formula; symmetry; case; theory; calculated Eg [eV]; expt.
V4ZnC2As; P-6m2; +0.75% uniaxial strain along [11-20]; r2SCAN+D3(BJ)-ATM; 0.00; -
W2ReSSe5; Cm; -; r2SCAN+D3(BJ); 0.00; -
orthorhombic RbScGaF7; Amm2; +2.4% uniaxial strain along [001]; HSE06; 7.05; -
triclinic C5H6N2O4; P-1; at 1.5 GPa; rVV10; 3.02; -
orthorhombic FePSe; Immm; on the lattice of TiPSe; HSE06; 0.00; -
alpha-Sr2VO4; I4/mmm; -1.5% biaxial strain in the (001) plane; HSE06; 0.00; Sr2VO4 (I4/mmm): band gap 0.2 eV (film, optical conductivity)
tetragonal Ti2RuGe2; P4/mbm; -; HSE12; 0.00; -
rhombohedral C4Cl3CoO4Ge; R3; at 1 GPa; HSE06+D3(BJ); 4.61; -